Computed values

formula, space group, system, functional, remark, result, measured
MgPdC, P3, -, r2SCAN, -, magnetic moment 0.0 μB/atom, -
Y2CoSnO6, P21/c, -, r²SCAN+U+rVV10, -, largest atomic moment 2.53 μB; lead of parallel spins over the best other order -68 meV per magnetic atom, -
Li5BiO, Cmme, -, r2SCAN, -, density 4.00 g/cm³; cohesive energy 2.98 eV/atom, -
CuCoInO4, P2/m, -, r²SCAN+U, -, density 6.22 g/cm³; energy above competing phases 80 meV/atom, -
MnPdZn, P4/mmm, (102) surface, r2SCAN, -, surface energy 1.6 J/m2, -
LiLuZnWO6, P21, -, r²SCANh, -, calculated least direct gap 4.31 eV; calculated band gap with spin-orbit coupling 4.11 eV; density 8.05 g/cm³; energy above competing phases 70 meV/atom, -
VAs2O6, P21, -, r²SCAN+U, -, calculated band gap 1.6 eV, -
BiHfTaO6 (210) surface, Pna21, -, r2SCAN, -, surface energy 0.9 J/m2, -
MgTi5O10, P21, -, r²SCAN+U, -, magnetic moment 0.0 μB/atom, -
FeNi2Bi, P-1, -, r²SCAN+rVV10, the magnetic order is undecided, largest atomic moment 3.13 μB; magnetisation 0.74 T; size of the spin polarisation at Fermi level 49 %; lead of parallel spins over the best other order 0.0 meV per magnetic atom, -
InZr3N5, C2/m, -, r2SCAN, -, volume 13 Å³/atom, -
Cu2O3, Fdd2, -, r2SCAN, -, bulk modulus 118 GPa, -
Na2Be2Ni7ScAl12O36, P3, -, r2SCAN, -, formation energy -2.4 eV/atom, -
NaMn3AlO8, R-3m, -, HSE06, -, volume 12 Å³/atom, -
ScHfFe6, P-6m2, -, r2SCAN, -, largest atomic moment 2.66 μB; magnetisation 1.26 T; size of the spin polarisation at Fermi level 26 %; lead of parallel spins over the best other order 75 meV per magnetic atom, -
Ba2WPN5, P21/c, -, r2SCAN, -, magnetic moment 0.0 μB/atom, -
Fe2TiO4, P2/c, -, r²SCAN+U, -, largest atomic moment 3.40 μB; magnetisation 0.00 T; lead of parallel spins over the best other order -13 meV per magnetic atom, "Fe2TiO4 (phase not stated): ordered moment 4.2 μB (for Fe, 4.2 K); Fe2TiO4 (ulvöspinel, Fd-3m): saturation moment per atom 0.029 μB (in a saturating field, approximate; weak net moment of a nominal antiferromagnet)"
TlAg2AsS4, I-42m, (001) surface, r2SCAN, -, surface energy 0.2 J/m2, -
PdHf2O6, Pbcn, -, r2SCAN, -, magnetic moment 0.0 μB/atom, -
Sc3Ag, I4/mcm, -, r2SCAN, -, formation energy -0.1 eV/atom, -
MgCr(CO3)2, I4/mcm, -, r²SCAN+U+rVV10, -, formation energy -1.8 eV/atom, -
MgZrTe3, P63/mmc, -, r²SCAN+rVV10, -, volume 34 Å³/atom, -
Cu(SCN)2, P-1, -, r²SCAN+rVV10, -, largest atomic moment 0.48 μB; magnetisation 0.00 T; lead of parallel spins over the best other order -19 meV per magnetic atom, "ordered moment 0.3 μB (for Cu, at 1.4 K, by neutron diffraction, on a powder)"
Ni3Fe6TeO15, R3c, -, r²SCAN+U, -, bulk modulus 200 GPa, -
Mg2MnWN4, Pmma, -, r2SCAN, -, largest atomic moment 2.60 μB; magnetisation 0.00 T; lead of parallel spins over the best other order -157 meV per magnetic atom, -
WCoBe, Cmcm, -, r2SCAN, -, shear modulus 134.6 GPa; Young's modulus 340 GPa, -
Ni2ZrS4, P4122, -, r²SCAN+rVV10, -, magnetic moment 0.0 μB/atom, -
LTT Pr2NiO4, -, -, r²SCAN+U, -, volume 13 Å³/atom, volume 13.10 Å³/atom (diffraction)
CuOsO3, I4122, -, r²SCANh, -, calculated least direct gap 0.54 eV; density 7.94 g/cm³, -
Y2MoO5(O2), P-1, -, r²SCAN+rVV10, -, calculated least direct gap 2.75 eV, -
GeSb2O7, P21212, -, r²SCAN+rVV10, -, calculated least direct gap 1.49 eV, -
rock-salt CaTe, Fm-3m, -, r²SCAN+rVV10, -, volume 32 Å³/atom, volume 31.93 Å³/atom (diffraction)